Simulation summary

At the HSE level, In3AlN4 in #160 shows a theoretical band gap of 1.1 eV.
At the r2SCAN0+SOC level, Cd4S2SeTe in #160 (uniaxial [1-100] strain of +0.75%) shows a theoretical band gap of 1.4 eV.
At the vdW-DF-C09 level, RuO4 in #121 shows a theoretical band gap of 2.0 eV.
According to TM, beta-Co2As2O7 in #12 has a theoretical band gap of 1.4 eV.
According to r²SCAN, Ta3W6Ti2Nb in #71 has a theoretical band gap of 0.0 eV.
At the HSEsol level, Pb4HgS3Se2 in #107 shows a theoretical band gap of 0.0 eV.
At the AM05 level, Mg3Zn4Te7 in #160 shows a theoretical band gap of 1.3 eV.
Measurements on Bi2O3 (phase not stated) find a band gap of 2.8 eV (n-type). At the GGA-PBEsol level, HP-Bi2O3 ((0001) biaxial strain, ε = -0.8%) shows a theoretical band gap of 1.5 eV.
Experiment gives unstrained InN (zincblende, F-43m) a band gap of 0.61 eV (direct). According to HSE, cubic InN ((001) biaxial strain, ε = -0.8%) has a theoretical band gap of 0.5 eV.
At the HSE level, VPdS2 in #187 shows a theoretical band gap of 0.0 eV.
According to DFT-LDA, Sc2AlC MAX phase has a theoretical band gap of 0.0 eV.
At the HSE level, Rb2PbO3 in Cmc21 (on the lattice of Cs2PbO3) shows a theoretical band gap of 2.5 eV.
According to evGW@r2SCAN, Zn4SSe3 in P3m1 has a theoretical band gap of 3.1 eV.
According to DD-r2SCANH, tetragonal KN3 (uniaxial [100] strain of -1%) has a theoretical band gap of 7.7 eV.
In experiments on TlCl (CsCl structure, Pm-3m), the band gap is 3.25 eV (4.2 K, indirect, X6+ to R6-). According to r2SCAN+rVV10, TlCl in Cmcm has a theoretical band gap of 2.6 eV.
According to GGA-PBEsol, LaZn3Si in #107 (lattice fixed to that of LaZn3Al) has a theoretical band gap of 0.0 eV.
According to GGA-PBEsol, Y2SiSe in R-3m (on the lattice of Sc2SiSe) has a theoretical band gap of 0.0 eV.
At the HSE level, Rb2AuBr in Fm-3m (on the lattice of Cs2AuBr) shows a theoretical band gap of 3.7 eV.
At the MN15 level, Hf2SiGeO8 in I-4m2 shows a theoretical band gap of 8.8 eV.
At the HSE level, GaAl4N5 in R3m (at 8 GPa) shows a theoretical band gap of 4.1 eV.
Experimentally, PbSb2O6 (P-31m) has an optical gap of 3.54 eV (taking the edge as indirect, at an unstated temperature, by diffuse reflectance, on a powder). According to evGW0@r2SCAN, PbSb2O6 in #12 has a theoretical band gap of 3.1 eV.
According to HSEsol, ZrAuAl in #186 (lattice fixed to that of ZrAuGa) has a theoretical band gap of 0.0 eV.
Measurements on unstrained TaSe2 (2H, P63/mmc) find a band gap of 0 eV (a metal, no gap). At the DFT-LDA level, 2Ha-TaSe2 (+1.6% uniaxial deformation along [1-100], cell otherwise fixed) shows a theoretical band gap of 0.0 eV.
According to HISS+SOC, Ga3AlBN5 in #160 has a theoretical band gap of 4.8 eV.
At the WC level, cubic ZrC ((110) in-plane biaxial strain of +3%, no out-of-plane cell relaxation) shows a theoretical band gap of 0.0 eV.
Experiment gives unstrained AgInS2 (chalcopyrite, I-42d) a band gap of 1.9 eV (298 K, low-temperature form). At the r2SCAN+D3(BJ) level, chalcopyrite AgInS2 ((001) biaxial strain, ε = -1.5%) shows a theoretical band gap of 0.8 eV.
At the HSE level, NaMgCuF6 in #149 shows a theoretical band gap of 4.2 eV.
At the vdW-DF3-opt1 level, Ti3Ru4Cu in #47 shows a theoretical band gap of 0.0 eV.
According to TPSS, Ca2HgGe in #225 has a theoretical band gap of 0.0 eV.
According to r2SCAN+rVV10, Si3C in #160 has a theoretical band gap of 0.0 eV.
At the GGA-PBEsol level, Ru2Co3 in #12 shows a theoretical band gap of 0.0 eV.
At the HSE level, W2CoPt in Pmm2 shows a theoretical band gap of 0.0 eV.